Simulation summary

We ran LDA on AlGa3As4 in Cc and found that its relative energy taking the Cm atomic ordering with 42% unlike-species pairs as zero is 0.043 meV per atom.

We ran LDA on CaZnO2 in P3m1 (-1.5% biaxial strain in the (11-20) plane) and found that its lattice strain Δd/d0 of the (11-20) planes is 2.008 %.

We ran RPBE on tetragonal LaYAl2O6 in P4/mmm, #123 and found that its electron effective mass m* is 0.55 m₀.

When GeWO5 in I4mm (at 4 GPa) is calculated with GLLB-SC, the calculated direct gap Eg,dir is 4.065 eV.

When half-Heusler titanium nickel tin is calculated with LDA, the polycrystalline shear modulus in the Voigt-Reuss-Hill approximation is 80.58 GPa, the Young's modulus E in the Hill approximation is 206.7 GPa, the second-order elastic constant C11 is 274.7 GPa, the second-order elastic constant C12 is 100.0 GPa and the second-order elastic constant C44 is 76.37 GPa. Experimentally, TiNiSn (F-43m) has a shear modulus of 67.5 GPa (half-Heusler, isotropic polycrystal, printed as c44, RUS) and a Young's modulus of 171.6 GPa (half-Heusler, polycrystal, hot-pressed, RUS).

When orthorhombic Ti3Sn (uniaxially strained by -1% along [010]) is calculated with GGA-PBEsol, the average volume per atom is 17 Å³ per atom.

When orthorhombic Cs2Sn2PtS4 in Fmmm, #69 is calculated with GGA-PBE, the average volume per atom is 36 Å³ per atom.

We ran GGA-PBE on tetragonal Ba2GeMoO6 in P4/mmm, #123 and found that its average volume per atom is 13 Å³ per atom.

When orthorhombic GeSiO4 in C2221, #20 (uniaxially strained by +1% along [001]) is calculated with GGA-PBEsol, the distance from oxygen to the furthest atom in its first coordination sphere is 1.742 angstrom and the average transverse strain is -0.030 %.

We ran GGA-PBE on NbTa2Si6 in C222 (on the lattice of NbV2Si6) and found that its density of states within about 0.2 eV of the Fermi energy is 0.355 states/eV per atom.

We ran GGA-PBE on hexagonal tungsten disilicide ((0001) in-plane biaxial strain of +0.8%) and found that its lowest optical-branch frequency at the BZ center (negative for an imaginary mode) is 146.0 cm-1.

When hexagonal La7Pd3 in P63mc, #186 is calculated with r²SCAN, the average volume per atom is 31 Å³ per atom.

When rock-salt ScSb in Fm-3m is calculated with GGA-PBEsol, the average volume per atom is 24 Å³ per atom. When ScSb (Fm-3m) is measured, the volume is 25.14 Å³/atom (diffraction).

When monoclinic Fe3MnPt3Ni in P2/m, #10 is calculated with GGA-PBEsol, the ΔEf is -0.2 eV atom⁻¹.

When cubic germanium selenide is calculated with GGA-PBE, the incompressibility is 57 GPa. Experiment gives GeSe (Pnma) a bulk modulus of 37.9 GPa.

When monoclinic CrMnP2S6 in C2, #5 ((001) in-plane biaxial strain of +1%) is calculated with rev-vdW-DF2, the distance from phosphorus to the furthest atom in its first coordination sphere is 2.198 angstrom and the lattice strain Δd/d0 of the (001) planes is -0.530 %.

When tetragonal HgZnTe2 in P-4m2, #115 (uniaxially strained by -4.5% along [001]) is calculated with GGA-PBE, the average transverse strain is 1.759 %.

When AlIn3P4 in P-43m is calculated with r²SCANh, the calculated energy gap is 2.1 eV. Measurements on AlIn3P4 (alloy, P63mc) find a band gap of 2.05 eV (nanostructure, 300 K, cathodoluminescence).

When tetragonal YSmCuO4 in I4mm, #107 (cell parameters taken from LaSmCuO4) is calculated with GGA-PBE, the density of states within about 0.2 eV of the Fermi energy is 0.796 states/eV per atom, the spin polarization around the Fermi energy is 87.19 % and the largest single-site spin moment (m_max) is 4.968 μ_B.

When tetragonal CeFeIrP2 in I-4m2, #119 is calculated with GGA-PBE, the calculated energy gap is 0.0 eV.

When AgLiTa2S6 in Cmmm is calculated with optB88-vdW, the average volume per atom is 20 Å³ per atom.

We ran GGA-PBEsol on hexagonal yttrium dicarbide (YC2) in P6/mmm, #191 and found that its density is 6.481 g cm⁻³, its average distance from each atom to its closest neighbor is 1.986 angstrom, its a-axis lattice constant is 2.920 angstrom, its c is 3.918 angstrom and its average distance from the C site to its 3 nearest neighbors is 1.686 angstrom. Experimentally, YC2 (I4/mmm) has a density of 4.58 g/cm³ (X-ray density).

We ran SevenNet-l3i5 (machine-learned potential) on rhombohedral AgAsO3 in R3m, #160 and found that its ΔEf is -0.5 eV atom⁻¹.

We ran AM05 on rhombohedral Zr3O in R-3c, #167 and found that its density of states within about 0.2 eV of the Fermi energy is 0.439 states/eV per atom.